DFT results

- tetragonal SrSnO₃ [I4/mcm, no. 140]: optB88-vdW volume per atom 13.7 Å^3/atom [experiment: SrSnO3 (Pnma): volume = 13.07 Å³/atom (diffraction)]
- Hf₂ZrTi₂N₅ [Cm, no. 8], +2.4% biaxial strain in the (010) plane: PET-OMat-S (machine-learned potential) volume per atom 11.4 Å^3/atom
- SnSi3O8 [C2], -1.5% uniaxial strain along [010]: SevenNet-0 (machine-learned potential) volume per atom 16.3 Å^3/atom
- MnSi [P6₃/mmc, no. 194], started as NiAs type: SevenNet-l3i5 (machine-learned potential) volume per atom 12.2 Å^3/atom [experiment: MnSi (P213): volume = 11.84 Å³/atom (diffraction)]
- calcite-type ZnCO₃, +2.25% biaxial strain in the (0001) plane: MACE-MPA-0 (machine-learned potential) volume per atom 10.1 Å^3/atom [experiment: unstrained ZnCO3 (R-3c): volume = 9.39 Å³/atom (diffraction)]
- TiMoN [I-4m2, no. 119]: PET-OMAD-S (machine-learned potential) volume per atom 11.7 Å^3/atom
- zinc-blende AlAs [F-43m]: rSCAN volume per atom 22.9 Å^3/atom [experiment: volume = 22.67 Å³/atom (diffraction)]
- BaCa₂PbS [P4/mmm, no. 123]: MACE-MPA-0 (machine-learned potential) volume per atom 36.0 Å^3/atom
- NbMoN₂ [P-3m1, no. 164], P-3m1 order with 62% unlike pairs: DFT (PBE) volume per atom 10.5 Å^3/atom
- AlB₃N₃P [Cm, no. 8]: GFN1-xTB (tight binding) volume per atom 10.3 Å^3/atom
- orthorhombic CaCl₂ [Pnnm, no. 58]: r2SCAN+D4 volume per atom 27.6 Å^3/atom [experiment: volume = 28.09 Å³/atom (diffraction)]
- spinel ZnSc₂O₄, +1% biaxial strain in the (001) plane: PET-OMAD-S (machine-learned potential) volume per atom 11.9 Å^3/atom
- Ti₃Pt₂NiGe₃ [I-4m2, no. 119]: DFT (PBE) volume per atom 17.0 Å^3/atom
- PbTi₂SnO₆ [P4/mmm, no. 123], at 9 GPa: DFT (PBE) volume per atom 11.9 Å^3/atom
- MgCdZn₆O₈ [Cm, no. 8]: MACE-MPA-0 (machine-learned potential) volume per atom 12.9 Å^3/atom
- half-Heusler CoMnSb: DFT (PBE) volume per atom 16.4 Å^3/atom